Eu3Rh8B6 (Fmmm): theory against experiment

Volume: calculated: PBE+U 14.07 Å³/atom; r2SCAN 13.71 Å³/atom | expt.: 13.71 Å³/atom (diffraction)